Relaxed structures from a DFT study of Co on Ge's site in GeSe2 (I-42d)

They can include metastable forms and reference structures, such as a clean host or a free molecule. Learned potentials proposed many of the starting structures, and made any amorphous part.

A periodic cell (16 Ge and 32 Se atoms), relaxed in HSE06:
48
Lattice="-11.5864 0 0 0 -11.5864 0 -5.7932 -5.7932 9.6418" pbc="T T T"
Ge -11.595 -5.796 0.027
Ge -5.805 -5.796 0.018
Se -10.175 -10.143 1.216
Se -4.385 -10.136 1.209
Se -7.218 -7.249 1.229
Se -1.426 -7.245 1.236
Se -10.175 -4.35 1.237
Se -4.389 -4.344 1.222
Se -7.218 -1.449 1.189
Se -1.43 -1.448 1.196
Ge -11.597 -8.704 2.436
Ge -5.804 -8.703 2.435
Ge -11.596 -2.881 2.422
Ge -5.8 -2.877 2.42
Se -10.146 -13.04 3.622
Se -4.355 -13.029 3.619
Se -13.033 -10.135 3.646
Se -7.239 -10.136 3.644
Se -10.139 -7.281 3.629
Se -4.344 -7.28 3.627
Se -13.042 -4.309 3.625
Se -7.251 -4.298 3.621
Ge -8.706 -14.471 4.827
Ge -2.914 -14.467 4.816
Ge -14.487 -8.703 4.837
Ge -8.689 -8.701 4.835
Se -13.081 -13.038 6.045
Se -7.279 -13.041 6.049
Se -10.113 -10.145 6.044
Se -4.334 -10.143 6.042
Se -13.072 -7.239 6.031
Se -7.269 -7.246 6.035
Se -10.12 -4.356 6.015
Se -4.33 -4.349 6.004
Ge -14.491 -5.783 7.223
Ge -8.694 -5.788 7.227
Ge -14.499 -11.587 7.254
Ge -8.697 -11.591 7.258
Se -13.035 -15.947 8.418
Se -7.243 -15.945 8.425
Se -15.932 -7.202 8.44
Se -10.145 -7.208 8.431
Se -15.93 -13.012 8.473
Se -10.139 -13.013 8.468
Se -13.043 -10.166 8.453
Se -7.25 -10.166 8.463
Ge -11.595 -17.369 9.63
Ge -5.805 -17.371 9.639

A periodic cell (1 Co, 15 Ge and 32 Se atoms, charge +2, net moment 1 μB), relaxed in HSE06:
48
Lattice="-11.5864 0 0 0 -11.5864 0 -5.7932 -5.7932 9.6418" pbc="T T T"
Ge -5.785 -5.795 0.015
Ge -11.572 -5.804 0.087
Se -1.488 -1.641 0.976
Se -10.138 -10.229 1.225
Se -4.326 -10.185 1.199
Se -7.188 -7.279 1.202
Se -1.403 -7.31 1.237
Se -4.391 -4.305 1.204
Se -7.245 -1.346 1.169
Se -10.175 -4.341 1.299
Ge -5.736 -8.69 2.407
Ge -11.684 -2.917 2.428
Ge -5.824 -2.84 2.368
Ge -11.533 -8.716 2.459
Se -4.317 -13.03 3.576
Se -10.29 -12.948 3.572
Se -12.961 -10.189 3.646
Se -10.083 -7.275 3.623
Se -4.26 -7.285 3.588
Se -7.298 -4.22 3.577
Se -7.155 -10.114 3.661
Se -13.08 -4.346 3.678
Ge -8.752 -14.36 4.76
Ge -14.423 -8.721 4.808
Ge -8.602 -8.662 4.841
Ge -2.983 -2.926 4.849
Se -10.181 -4.279 5.899
Se -10.057 -10.096 6.039
Se -12.979 -7.247 5.962
Se -7.231 -7.135 6.032
Se -4.394 -4.433 6.038
Se -13.135 -13.064 6.058
Se -7.281 -13.053 6.073
Se -4.309 -10.046 6.123
Ge -8.739 -5.682 7.137
Ge -14.434 -5.835 7.169
Ge -14.5 -11.584 7.292
Ge -8.671 -11.538 7.281
Se -10.146 -7.152 8.347
Se -13.095 -15.918 8.41
Se -7.316 -15.932 8.505
Se -15.971 -13.024 8.469
Se -10.085 -12.99 8.476
Se -13.033 -10.165 8.469
Se -7.152 -10.127 8.472
Se -15.707 -7.295 8.567
Co -5.796 -5.882 9.542
Ge -11.586 -17.32 9.57

A periodic cell (1 Co, 15 Ge and 32 Se atoms, charge +2, net moment 1 μB), relaxed in HSE06:
48
Lattice="-11.5864 0 0 0 -11.5864 0 -5.7932 -5.7932 9.6418" pbc="T T T"
Ge -5.789 -5.792 0.017
Ge -11.578 -5.804 0.088
Se -1.488 -1.653 0.967
Se -10.167 -10.293 1.244
Se -4.323 -10.174 1.183
Se -7.184 -7.276 1.211
Se -1.401 -7.338 1.217
Se -4.392 -4.305 1.206
Se -7.237 -1.345 1.168
Se -10.171 -4.351 1.297
Ge -5.729 -8.685 2.41
Ge -11.669 -2.919 2.43
Ge -5.824 -2.837 2.371
Ge -11.537 -8.728 2.465
Se -10.273 -12.953 3.578
Se -4.314 -13.019 3.564
Se -12.976 -10.19 3.649
Se -10.087 -7.273 3.617
Se -4.265 -7.269 3.595
Se -7.292 -4.219 3.589
Se -7.143 -10.113 3.663
Se -13.07 -4.346 3.682
Ge -8.754 -14.368 4.772
Ge -14.428 -8.708 4.812
Ge -8.609 -8.668 4.832
Ge -2.974 -2.913 4.837
Se -10.175 -4.3 5.912
Se -10.055 -10.1 6.039
Se -12.973 -7.238 5.956
Se -7.227 -7.141 6.014
Se -4.384 -4.421 6.028
Se -13.128 -13.058 6.051
Se -7.28 -13.032 6.056
Se -4.304 -10.057 6.113
Ge -8.735 -5.704 7.138
Ge -14.434 -5.827 7.159
Ge -14.5 -11.589 7.292
Ge -8.669 -11.537 7.284
Se -13.12 -15.907 8.424
Se -10.146 -7.156 8.36
Se -7.31 -15.93 8.497
Se -15.98 -13.02 8.469
Se -10.087 -12.986 8.478
Se -13.037 -10.165 8.467
Se -7.153 -10.117 8.473
Se -15.715 -7.261 8.576
Ge -11.59 -17.314 9.568
Co -5.814 -5.876 9.569

A periodic cell (1 Co, 15 Ge and 32 Se atoms, charge +1), relaxed in HSE06:
48
Lattice="-11.5864 0 0 0 -11.5864 0 -5.7932 -5.7932 9.6418" pbc="T T T"
Co -0.037 -11.557 0.014
Ge -11.578 -5.783 0.042
Ge -5.798 -5.779 0.003
Se -1.441 -1.578 1.042
Se -10.174 -9.991 1.076
Se -4.343 -10.192 1.199
Se -7.205 -7.266 1.175
Se -1.43 -7.254 1.213
Se -10.152 -4.342 1.239
Se -4.359 -4.349 1.204
Se -7.198 -1.439 1.188
Ge -5.779 -8.705 2.373
Ge -11.626 -2.922 2.422
Ge -5.76 -2.864 2.395
Ge -11.564 -8.645 2.456
Se -4.224 -13.05 3.542
Se -10.184 -13.012 3.563
Se -12.979 -10.146 3.607
Se -7.308 -10.079 3.563
Se -4.331 -7.317 3.611
Se -7.216 -4.261 3.618
Se -10.169 -7.203 3.685
Se -13.012 -4.368 3.676
Ge -8.714 -14.429 4.776
Ge -14.468 -8.744 4.823
Ge -8.673 -8.623 4.84
Ge -14.49 -2.938 4.847
Se -10.137 -4.333 5.938
Se -4.315 -10.195 6.009
Se -10.084 -10.12 6.016
Se -13.074 -7.271 6.025
Se -7.223 -7.189 6.044
Se -4.333 -4.388 6.043
Se -13.061 -13.088 6.067
Se -7.27 -13.079 6.078
Ge -14.488 -11.633 7.248
Ge -8.667 -11.544 7.247
Ge -8.712 -5.739 7.183
Ge -14.522 -5.862 7.278
Se -13.013 -15.974 8.366
Se -15.994 -13.042 8.44
Se -10.103 -12.97 8.45
Se -7.165 -10.124 8.423
Se -10.091 -7.202 8.423
Se -13.074 -10.179 8.452
Se -15.938 -7.227 8.526
Se -7.399 -15.904 8.585
Ge -11.589 -5.795 9.598

A periodic cell (1 Co, 15 Ge and 32 Se atoms, net moment 1 μB), relaxed in HSE06:
48
Lattice="-11.5864 0 0 0 -11.5864 0 -5.7932 -5.7932 9.6418" pbc="T T T"
Ge -5.781 -11.571 0.031
Ge -11.597 -5.803 0.028
Ge -5.803 -5.793 0.069
Se -1.447 -1.374 1.036
Se -10.167 -10.215 1.055
Se -1.413 -7.278 1.224
Se -10.204 -4.317 1.21
Se -7.223 -1.431 1.215
Se -4.33 -10.163 1.251
Se -7.209 -7.278 1.261
Se -4.371 -4.339 1.26
Ge -11.555 -8.803 2.325
Ge -11.654 -2.796 2.314
Ge -5.804 -2.868 2.436
Ge -5.759 -8.713 2.454
Se -10.137 -13.01 3.527
Se -13.023 -10.157 3.601
Se -10.131 -7.364 3.555
Se -4.302 -7.274 3.627
Se -7.258 -4.3 3.616
Se -13.052 -4.229 3.582
Se -4.378 -13.017 3.656
Se -7.185 -10.138 3.689
Ge -2.915 -14.441 4.837
Ge -14.398 -8.672 4.821
Ge -8.685 -8.727 4.833
Ge -8.795 -2.919 4.768
Se -12.955 -7.178 5.949
Se -10.23 -4.425 5.878
Se -13.06 -13.008 6.048
Se -10.109 -10.195 6.026
Se -7.3 -7.228 6.026
Se -4.282 -4.352 6.048
Se -7.343 -13.203 6.12
Se -4.267 -10.031 6.107
Ge -14.404 -5.795 7.222
Ge -8.76 -5.75 7.168
Ge -14.475 -11.564 7.271
Ge -8.708 -11.63 7.268
Se -12.972 -15.933 8.427
Se -15.935 -12.997 8.447
Se -7.229 -10.19 8.414
Se -7.397 -15.927 8.466
Se -10.146 -13.015 8.518
Se -13.032 -10.161 8.502
Se -15.776 -7.163 8.532
Se -10.101 -7.191 8.48
Co -5.823 -5.771 9.44

A periodic cell (1 Co, 15 Ge and 32 Se atoms, charge -1, net moment 2 μB), relaxed in HSE06:
48
Lattice="-11.5864 0 0 0 -11.5864 0 -5.7932 -5.7932 9.6418" pbc="T T T"
Ge -5.803 -11.587 0.01
Ge -5.79 -5.8 0
Se -10.141 -10.07 1.072
Se -1.467 -1.515 1.058
Se -4.369 -10.168 1.241
Se -7.213 -7.263 1.194
Se -1.411 -7.231 1.214
Se -10.188 -4.359 1.22
Se -4.382 -4.34 1.202
Se -7.227 -1.443 1.225
Ge -11.517 -8.707 2.337
Ge -11.67 -2.873 2.333
Ge -5.779 -8.685 2.421
Ge -5.797 -2.887 2.418
Se -10.156 -13.064 3.533
Se -4.319 -13.086 3.631
Se -13 -10.111 3.565
Se -4.314 -7.262 3.601
Se -13.018 -4.329 3.643
Se -7.241 -4.315 3.613
Se -7.223 -10.074 3.667
Se -10.17 -7.258 3.653
Ge -14.417 -8.677 4.787
Ge -8.688 -8.644 4.849
Ge -8.755 -2.909 4.779
Ge -14.484 -2.941 4.854
Se -7.301 -13.086 6
Se -13.066 -13.038 6.032
Se -10.105 -10.153 6.005
Se -4.281 -10.107 5.993
Se -13.038 -7.2 5.995
Se -10.151 -4.386 5.965
Se -7.286 -7.221 6.099
Se -4.321 -4.362 6.09
Ge -14.482 -11.573 7.221
Ge -8.681 -11.598 7.208
Ge -14.495 -5.848 7.304
Ge -8.692 -5.713 7.288
Se -13.011 -15.959 8.423
Se -15.927 -12.997 8.418
Se -10.12 -13.007 8.444
Se -13.034 -10.166 8.448
Se -7.226 -10.175 8.395
Se -10.153 -7.191 8.428
Se -7.316 -15.919 8.546
Se -15.849 -7.23 8.585
Ge -5.795 -11.588 9.636
Co -5.806 -5.788 9.632
